First-principles data

ordered Si2.5Ge0.5C2 in I-4 | r2SCAN meta-GGA | calculated bandgap 1.16 eV
Al4CuRu in I422, (100) slab, 8.9 Å film | PET-OMAD-S (machine-learned potential) | γ_surf 1.82 J/m2
ordered InTe0.5Se0.5 in P1 | r²SCAN+rVV10 (remark: doubtful: it relaxed to a cell whose proportions differ from the given one's by over 8%) | calculated largest E_g near the Fermi energy 0.866 eV | calculated energy of the lowest unoccupied state relative to the highest occupied state 0.866 eV
InN4Sc2Y in P4mm, neutral missing In atom (v_In), 32-atom cell | DFT (PBEsol) | calculated largest E_g near the Fermi energy 0.402 eV | calculated energy of the lowest unoccupied state relative to the highest occupied state 0.000 eV
FeSi-type CoSi, (001) slab, 13.3 Å film | DFT (PBE) | E_vac − E_F 4.55 eV; vs observed: CoSi (P213): work function 4.87 eV (polycrystal)
hexagonal La2O3 in P-3m1, (0001) slab, 6.2 Å film | DFT-LDA | EA 2.25 eV; vs observed: La2O3 (P-3m1): electron affinity 1.9 eV
CdHg3Pb2Se2Te4 in Cm | PET-MAD-S 1.6 (machine-learned potential) | volume 33.9 Å³ per atom
GeSSnTe in R3m, (11-20) slab, 8.2 Å film | DFT (PBEsol) | EA 4.06 eV
BaCaO6Zr2 in Imm2, (100) slab, 8.8 Å film | AM05 | EA 2.12 eV
YScAl2N4 in Pmm2 | PET-OMat-S (machine-learned potential) | E_f -1.39 eV per atom
Ti2SiGeO8 in Immm | SevenNet-l3i5 (machine-learned potential) | E_f -2.54 eV per atom
NiTi2 in Fm-3m, Mn substitutional on Ni (Mn_Ni), 1 in 8 | DFT (PBEsol) | mean density of states in a window of roughly ±0.4 eV centred on E_F 1.509 states/eV per atom
L21 Co2FeSi | DFT (PBEsol) | a 5.548 angstrom; vs observed: a = 5.645 Å (powder XRD)
ordered In0.25Ga0.75Se in P21/m, sheet, 2 layers | PBEsol+D3(BJ) | EA 4.10 eV
Hf3Se8Sn in P-3m1, sheet, 1 layer | r²SCAN+rVV10 | E_f -1.16 eV per atom
Ge2Si4W3 in C2/m, (001) slab, 4.5 Å film | rSCAN (remark: doubtful: it includes the strain energy of another functional's geometry) | γ_surf 2.12 J/m2
ZrS2 in Pca21 | HSE03 | calculated bandgap 1.48 eV; vs observed: ZrS2 (phase not stated): band gap 1.68 eV (single crystal, 298 K, indirect, E perpendicular to c, optical transmission)
CHf4N3 in C2/m | DFT (PBE) (remark: without LO-TO splitting) | highest-frequency Γ mode without LO–TO splitting 619 cm-1
zinc-blende Si0.5Ge0.5, (110) slab, 9.8 Å film, hydrogen-capped | DFT (PBEsol) | EA 3.49 eV
ordered In0.25Ga0.75S in Pm | DFT (PBEsol) | static dielectric constant ε_0 14.8
Pt in Fm-3m | DFT (PBE) | mean density of states in a window of roughly ±0.4 eV centred on E_F 1.500 states/eV per atom
wurtzite OZn, (10-10) slab, 5.6 Å film | DFT (PBEsol) | valence band maximum below the vacuum level 5.88 eV; vs observed: ionisation energy 7.82 eV ((10-10) face)
Mg2Sc in P63/mmc, neutral missing Sc atom (v_Sc), 24-atom cell | LAK | mean density of states in a window of roughly ±0.4 eV centred on E_F 0.910 states/eV per atom
ordered Sn0.5Ge0.25Si0.25 in P3m1, neutral Si on the Sn site (Si_Sn) (next to 3 Ge and 1 Si), 32-atom cell | r2SCAN meta-GGA | mean density of states in a window of roughly ±0.4 eV centred on E_F 0.135 states/eV per atom
Al3AsP2 in Imm2, (010) slab, 5.9 Å film | DFT (PBE) | calculated direct gap E_g,dir 0.626 eV
HfSe2Te2Zr in P2/m, sheet, 2 layers | LDA+SOC | E_vac − E_F 5.22 eV
CrN2Zr in P4/mmm, (110) slab, 6.6 Å film | MACE-MPA-0 (machine-learned potential) | γ_surf 1.11 J/m2
VIr3 in Pm-3m, (111) surface, 11.0 Å film | rev-vdW-DF2 | E_vac − E_F 5.57 eV
GeO8Sn2Zr in Pm | DFT (PBEsol) | volume 11.7 Å³ per atom
ordered In0.5Ga0.5N in P-4m2 | DFT (PBEsol) | a 3.337 angstrom | unit-cell edge length c 4.784 angstrom
Li2GaAlO4 in C2/m, Cd substituting for Ga, 1 in 4 | DFT (PBE) | net spin magnetic moment per cell 1 μB | largest single-site spin moment (m_max) 0.116 μB
HfTiVN3 in P3m1, neutral Ti vacancy, 24-atom cell, from the pure elements | r2SCAN meta-GGA | defect formation energy 2.64 eV